First-principles data

SrSi₄O₉ (C2) | MACE-MPA-0 (machine-learned potential) (remark: without LO-TO splitting) | top zone-centre optical mode: 994 cm-1
Zn₂PtPd₃Ca₄ (C2) | DFT (PBEsol) (remark: without LO-TO splitting) | top zone-centre optical mode: 226 cm-1
Y4Au2ZnGa (R-3m) | DFT (PBEsol) (remark: without LO-TO splitting) | top zone-centre optical mode: 157 cm-1
C₄H₆I₂N₂Zn (Cmcm), P = 2 GPa | HSE06+D3(BJ) (remark: without LO-TO splitting) | top zone-centre optical mode: 3222 cm-1
AlPtMo (Cmmm) | DFT (PBEsol) (remark: without LO-TO splitting) | top zone-centre optical mode: 336 cm-1
CuBa₂B₂O₆ (R3̄m) | MACE-MPA-0 (machine-learned potential) (remark: without LO-TO splitting) | top zone-centre optical mode: 1102 cm-1
Rh6Zn3Al2Ga (Cmmm) | PET-OMat-S (machine-learned potential) (remark: without LO-TO splitting) | top zone-centre optical mode: 316 cm-1
CO₂ (P2₁/c) | DFT (PBEsol) (remark: without LO-TO splitting) | top zone-centre optical mode: 1410 cm-1; vs experimental value: CO2 (alpha-CO2 (cubic), Pa-3): highest zone-centre phonon = 2344 cm⁻¹ (film, 65 K, infrared transmission spectroscopy)
Sr4Si3O10 (I4/mmm) | rigid-ion Morse (force field) (remark: without LO-TO splitting) | top zone-centre optical mode: 866 cm-1
InAcOSe₂ (P4/nmm) | DFT (PBEsol) (remark: without LO-TO splitting) | top zone-centre optical mode: 443 cm-1
AgLi₃H₄Se₄ (P2) | PET-OMAD-S (machine-learned potential) (remark: doubtful: it relaxed to a cell whose proportions differ from the given one's by over 8%; without LO-TO splitting) | top zone-centre optical mode: 2242 cm-1
Ba2SnGeO6 (P4/mmm) | rigid-ion Morse (force field) (remark: without LO-TO splitting) | top zone-centre optical mode: 708 cm-1
Rh2CoIn (I4/mmm) | SevenNet-l3i5 (machine-learned potential) (remark: doubtful: it relaxed to a cell whose proportions differ from the given one's by over 8%; without LO-TO splitting) | top zone-centre optical mode: 198 cm-1
C₁₀H₁₆N₄O₄ (P2₁/c), P = 3 GPa | HSE06+D3(BJ) (remark: without LO-TO splitting) | top zone-centre optical mode: 3292 cm-1
Al2SeS (P-3m1) | r²SCAN+D3(BJ) (remark: without LO-TO splitting) | top zone-centre optical mode: 483 cm-1
Au₅FCl₄ (I4/mmm) | SevenNet-l3i5+D3(BJ) (machine-learned potential) (remark: without LO-TO splitting) | top zone-centre optical mode: 328 cm-1
BiLi₃Se₄ (Cmmm) | PET-OMAD-S (machine-learned potential) (remark: without LO-TO splitting) | top zone-centre optical mode: 314 cm-1
α-As, (0001)-plane biaxial strain: +2.4%, cell clamped out of plane | DFT-LDA (remark: without LO-TO splitting) | top zone-centre optical mode: 226 cm-1; vs experimental value: unstrained As (R-3m): highest zone-centre phonon = 257 cm⁻¹ (A1g mode, crystalline As, Raman spectroscopy)
NiMg₂SrF₈ (P2/m) | DFT (PBEsol) (remark: without LO-TO splitting) | top zone-centre optical mode: 506 cm-1
rutile MgF₂ (P4₂/mnm), +1% (110) biaxial strain | r2SCAN meta-GGA (remark: without LO-TO splitting) | top zone-centre optical mode: 509 cm-1; vs experimental value: unstrained MgF2 (rutile, P42/mnm): highest zone-centre phonon = 511.2 cm⁻¹ (single crystal, 300 K, Raman spectroscopy)
Al₆Cu₂AgPt (P3m1) | EAM (force field) (remark: without LO-TO splitting) | top zone-centre optical mode: 301 cm-1
PtNiRu₂Si₂ (P4/mmm) | optB86b-vdW (remark: without LO-TO splitting) | top zone-centre optical mode: 352 cm-1
Ti2Mo5 (R-3m) | MACE-MPA-0 (machine-learned potential) (remark: without LO-TO splitting) | top zone-centre optical mode: 285 cm-1
CdPb₃SeTe₃ (Cm) | PET-OMat-S (machine-learned potential) (remark: without LO-TO splitting) | top zone-centre optical mode: 122 cm-1